Simulation summary

Compound  Symmetry  Case  Theory  Remark  Result  measured
zinc-blende GaAs  F-43m  -  r2SCAN0  -  enthalpy of formation -0.5 eV/atom  formation enthalpy -17.7 kcal/mol (298 K)
CdI2-type germanium(II) iodide  -  -  OFR2  -  cell volume per atom 35 A^3/atom  GeI2 (P-6m2): volume 32.94 Å³/atom (diffraction)
europium diselenide  I4/mcm  -  vdW-DF3-opt2  -  cell volume per atom 25 A^3/atom  -
strontium magnesium tetrafluoride  P2_1  -  B3LYP  -  calculated band gap 9.2 eV  -
orthophosphoric acid  P2_1/c  -  HSE06  -  calculated minimum direct band gap 7.85 eV  -
yellow-phase cesium tin triiodide  -  -  vdW-DF2  -  lattice parameter along the a axis 10.802 Å; unit-cell parameter b 4.942 Å; length of lattice vector c 18.257 Å  a = 10.35, b = 4.763, c = 17.684 Å (300 K, X-ray diffraction, on the paper's own axes)
orthorhombic antimony(III) selenide  -  -  r2SCAN0  -  enthalpy of formation -0.3 eV/atom  formation enthalpy -128 kJ/mol (at 298.15 K, by direct synthesis calorimetry)
spinel-type zinc potassium cyanide  -  -  RPBE  -  C33 21.3 GPa; C44 4.2 GPa; C66 4.2 GPa  -
cotunnite (PbCl2)  Pnma  on the r2SCAN+rVV10 structure  HSE06 with spin-orbit coupling  -  calculated minimum direct band gap 4.30 eV  band gap 4.88 eV (orthorhombic, 298 K)
Tl2Hg3S4  C2/c  -  PBE  it relaxed far from the starting structure  enthalpy of formation -0.2 eV/atom  -
Cr2GeC MAX phase  P63/mmc  -  vdW-DF3-opt2  -  bulk elastic modulus 197 GPa  bulk modulus 169 GPa (anvil cell compression)
Sr3Cu2Sc2O5S2  I4/mmm  -  revPBE+D3  -  enthalpy of formation -2.4 eV/atom  -
melilite-type Sr2CdGe2OS6  -  r2SCAN-optimized structure  G0W0 from r2SCAN  -  calculated band gap 4.3 eV  band gap 3.62 eV (tetragonal)
β-brass (CuZn)  Pm-3m  -  optB86b-vdW  -  longitudinal sound speed cl 4.47 km s⁻¹; shear wave velocity 1.97 km s⁻¹; T_Debye 248 K  Debye temperature 299 K
rhodochrosite (MnCO3)  R-3c  -  B3LYP  -  C33 121 GPa; C44 38.3 GPa; C66 58.2 GPa  C33 133 GPa (Brillouin scattering), C44 44.5 GPa (Brillouin scattering), C66 66 GPa (Brillouin scattering)
cubic silicon diphosphate  Pa-3  -  B3LYP  -  cell volume per atom 11 A^3/atom  SiP2O7 (P21/c): volume 11.01 Å³/atom (diffraction)
alpha-MnAs  P63/mmc  -  r2SCAN+D4  -  cell volume per atom 17 A^3/atom  MnAs (Pnma): volume 16.73 Å³/atom (diffraction)
Ba2BiInSe5  Cmc21  -  r2SCANh  -  lattice parameter along the a axis 4.333 Å; unit-cell parameter b 19.284 Å; length of lattice vector c 13.340 Å  a = 4.328, b = 19.117, c = 13.181 Å (293 K, diffraction, on the paper's own axes)
caesium antimony bromide  P-3m1  -  RPBE  -  calculated minimum direct band gap 2.28 eV  band gap 2.36 eV (trigonal)
chalcopyrite AIS  -  -  LDA  -  lattice parameter along the a axis 5.727 Å; length of lattice vector c 11.247 Å  a = 5.828, c = 11.19 Å (chalcopyrite, 298 K, low-temperature form)
Yb2Ti2O7  Fd-3m  -  PBE+D3  -  net spin moment 0.2 μB/atom  -
chlorargyrite (silver(I) chloride)  -  -  vdW-DF2  -  C33 50.9 GPa; C44 7.0 GPa; C66 7.0 GPa  C44 6.24 GPa (NaCl type, single crystal, 300 K)
hcp titanium  -  -  HSE06+D3  -  bulk elastic modulus 140 GPa  bulk modulus 106.4 GPa (300 K)
Ba3ThSe7  Imm2  -  HSE06  -  enthalpy of formation -1.9 eV/atom  -
ZrSnS3  Pnma  -  r2SCAN+rVV10  -  cohesive energy E_coh 5.04 eV/atom  -
rhombohedral bismuth(III) telluride  R-3m  -  PBE0  -  T_Debye 119 K  Debye temperature 155 K (rhombohedral)
Zr2InC MAX phase  -  -  HSE06  -  cell volume per atom 18 A^3/atom  -
1T-vanadium(IV) selenide  P-3m1  -  PBEsol, harmonic, on the crystal relaxed again in that  without LO-TO splitting  highest optical phonon frequency at Γ 361 cm⁻¹  -
α-nitrate of potash  -  -  B3LYP  of the electrons alone, at long wavelengths  index of refraction 1.41; optical birefringence 0.151  refractive index 1.335 (at 589 nm, lower of two listed indices), size of the birefringence 0.172 (niter, single crystal, at 589 nm)
Li2PbGeS4  I-42m  -  r2SCAN  -  calculated band gap 2.6 eV  band gap 2.41 eV (tetragonal)
α-strontium metasilicate  C2/c  -  HSE06  -  enthalpy of formation -3.1 eV/atom  formation enthalpy -1633.9 kJ/mol (298 K)
NaSmP2S6  P2_1/c  -  PBE  -  lattice parameter along the a axis 12.006 Å; unit-cell parameter b 7.419 Å; length of lattice vector c 11.178 Å; lattice angle β 112.57 degrees  -